cubic VFeCoGe (F-43m), -1.5% uniaxial deformation along [111] by PET-OMat-S (machine-learned potential) → volume per atom 12 Å3/atom
Si8Ge3C3Sn2 (P3m1) by r2SCAN → volume per atom 18 Å3/atom
monoclinic LiAgF4 (P21/c) by PBEsol → volume per atom 13 Å3/atom
Ga3PAs2 (Cc), +1.5% biaxial strain in the (010) plane by PBEsol → volume per atom 22 Å3/atom
orthorhombic tantala (Cmmm) by optB88-vdW → volume per atom 14 Å3/atom [experiment: Ta2O5 (Pmmm): volume = 12.73 Å³/atom (diffraction)]
orthorhombic MoZrS4 (Cmmm), at 3 GPa by PBEsol → volume per atom 20 Å3/atom
orthorhombic Ge2SiN4 (Imma), (001) biaxial strain, ε = -1% by PBE → volume per atom 9 Å3/atom
cubic K2SnCl6 (Fm-3m), +1.5% biaxial strain in the (001) plane by PET-MAD-S 1.6 (machine-learned potential) → volume per atom 28 Å3/atom [experiment: unstrained K2SnCl6 (Fm-3m): volume = 27.45 Å³/atom (diffraction)]
monoclinic CoPtNi6Si8 (Pm) by PBEsol → volume per atom 12 Å3/atom
orthorhombic Ti2WGe6 (C222), (001) biaxial strain, ε = +3% by r2SCAN → volume per atom 16 Å3/atom
rhombohedral ordered ZnSe0.5Te0.5 (R3m) by LDA → volume per atom 25 Å3/atom
tetragonal zirconium nitride (I4/mmm), at 10 GPa by PBEsol → volume per atom 11 Å3/atom [experiment: ZrN (Fm-3m) at ambient pressure: volume = 11.99 Å³/atom (diffraction)]